DFT results

We ran GGA-PBEsol on NiCaO₂ (space group #123) (pressurized to 4 GPa) and found that its average volume per atom is 10.8 A^3/atom.
When Al₂PtCo₂Ti (space group #38) is calculated with r²SCAN, the DOS within ~0.2 eV of EF is 0.321 states/eV per atom, the spin polarisation near the Fermi level is 76.59 % and the largest local magnetic moment (spin contribution) is 1.226 μ_B.
We ran HSE on AuSbO2 (space group P63/mmc) (remark: doubtful) and found that its calculated minimum vertical band gap is 2.111 eV.
We ran GGA-PBEsol on θ-Al2Cu (space group I4/mcm) (-1.2% biaxial strain in the (100) plane) and found that its DOS within ~0.2 eV of EF is 0.330 states/eV per atom, its strain energy per atom is 2.845 meV per atom and its average in-plane stress (tensile positive) is -2.762 GPa.
When Mg₄La₃Sr (space group #123) is calculated with PET-OMat-S (machine-learned potential), the incompressibility is 29 GPa.
When Mg₂K₃F₇ (space group #139) is calculated with HSE, the calculated band-gap energy is 9.05 eV.
When Sn₂TiWS₈ (space group #12) is calculated with r²SCAN, the calculated band-gap energy is 0.00 eV.
We ran r²SCAN on CdLi₂SiSe₄ (space group #31) and found that its strong-absorption onset (α = 10 μm⁻¹) is 3.466 eV, its reflectance at 589 nm is 18.19 %, its real refractive index (589 nm) is 2.487, its optical extinction coefficient at a wavelength of 589 nm is 0.000, its real refractive index (193 nm) is 2.502 and its optical extinction coefficient at a wavelength of 193 nm is 1.439.
When Al₃In₂PAs₄ (space group #44) is calculated with evGW0@r2SCAN, the calculated band-gap energy is 1.92 eV.
When alpha-quartz SiO₂ (space group #154) is calculated with LDA, the average volume per atom is 12.2 A^3/atom. When it is measured, the volume is 12.57 Å³/atom (diffraction).
When GePtS₃Se (space group #6) is calculated with GGA-PBEsol, the mh* (harmonic average over directions) is 0.910 m_0.
We ran HSE on ZnCd₂MgTe₄ (space group #160) (R3m-ordered, unlike-pair fraction 30%) and found that its E − E(R3m order, 40% unlike pairs) is 0.728 meV per atom.
When Al₅Rh₂Ti (space group #8) (uniaxial strain ε = -0.8% along [001]) is calculated with GGA-PBEsol, the average volume per atom is 14.7 A^3/atom.
We ran GGA-PBEsol on MnAgKCl₆ (space group #149) and found that its average volume per atom is 27.2 A^3/atom.
We ran rev-vdW-DF2 on WTaSe4 (space group Cmm2) and found that its DOS within ~0.2 eV of EF is 0.522 states/eV per atom.
When HgIn₂Te₂ (space group #11) is calculated with GGA-PBEsol, the average volume per atom is 29.5 A^3/atom.
When GaZn₂Cu₅ (space group #139) (uniaxial strain ε = +1.2% along [110]) is calculated with MACE-MPA-0 (machine-learned potential), the strain energy per atom is 0.396 meV per atom and the σ (uniaxial, tension positive) is 0.783 GPa.
When ScBi2SeS3Cl (space group Cm) (-0.75% biaxial strain in the (001) plane) is calculated with GGA-PBEsol (remark: doubtful: it relaxed to a cell whose proportions differ from the given one's by over 8%), the average volume per atom is 22.7 A^3/atom.
When Ir₂Ti₄Si₃Ge (space group #38) is calculated with HSE12+SOC, the DOS within ~0.4 eV of EF is 0.270 states/eV per atom.
We ran GGA-PBEsol on Au₅CrAs (space group #123) (remark: not the ground state) and found that its DOS within ~0.2 eV of EF is 0.513 states/eV per atom, its spin polarisation near the Fermi level is 16.65 %, its largest local magnetic moment (spin contribution) is 3.601 μ_B and its orbital moment m_orb of the most strongly magnetic element is -0.033 μ_B.
When Mg₂Pb₂SSe₃ (space group #99) ((110) in-plane biaxial strain of -1.5%) is calculated with GLLB-SC, the mh* (harmonic average over directions) is 0.304 m_0.
We ran GGA-PBEsol on Au₅Mn (space group #65) and found that its net magnetization is 0.72 μ_B/atom.
When PdIn5 (space group P4/mmm) is calculated with GGA-PBEsol, the incompressibility is 53 GPa.
We ran HISS on C₁₆H₆F₄N₂O₂ (space group #14) (pressurized to 6 GPa) and found that its calculated band-gap energy is 1.77 eV.
We ran SCAN on Al₃InN₃Sb (space group #156) and found that its DOS within ~0.2 eV of EF is 0.126 states/eV per atom.
When InS₂ (space group #164) is calculated with rev-vdW-DF2, the incompressibility is 59 GPa.
We ran TASK on LiBa₂O₂F (space group #166) and found that its mh* (harmonic average over directions) is 2.226 m_0.
We ran r²SCAN on Li2CaZrAs4 (space group P4mm) (-0.75% biaxial strain in the (110) plane) and found that its strain perpendicular to the (110) plane is 0.484 %.
We ran GGA-PBEsol on Cs2PbF6 (space group Fm-3m) (on the lattice of Cs2SnF6) and found that its CBM effective mass is 1.06 m_0.
We ran r2SCAN+D3(BJ) on LaH₂Br (space group #166) and found that its formation energy per atom is -1.37 eV atom⁻¹.
When AlCoPtMn (space group #216) is calculated with LDA, the DOS within ~0.2 eV of EF is 0.358 states/eV per atom, the ⟨vF⟩ is 5.091 10⁵ m/s, the spin polarisation near the Fermi level is 16.30 % and the largest local magnetic moment (spin contribution) is 3.211 μ_B.
When FeNi₃ (space group #47) is calculated with r2SCAN-L, the formation energy per atom is -0.05 eV atom⁻¹.